PBE+D3(BJ) predicts that In$_5$AlP$_4$As$_2$ [Cm] ((001) biaxial strain, ε = +2%) has an electron effective mass of 0.04 mₑ.
PBEsol predicts that defect chalcopyrite ZnIn$_2$Se$_4$ has a cell volume per atom of 26.4 Å³ per atom. In experiments on it, the volume is 26.60 Å³/atom (diffraction).
PBE predicts that In$_4$Ga$_4$Se$_6$TeS [Amm2] (+1% [010] uniaxial strain) has a calculated VBM–CBM gap of 0.00 eV.
PET-OMat-S (machine-learned potential) gives ZrTaAlC [P$\bar{3}$m1] a C$_{44}$ of 106.7 GPa, a polycrystalline Poisson's ratio ν (Hill average) of 0.225, a longitudinal acoustic velocity (polycrystalline average) of 5.795 km/s, a v$_t$ (polycrystal) of 3.454 km/s and an elastic Debye temperature θ$_D$ of 452.9 K.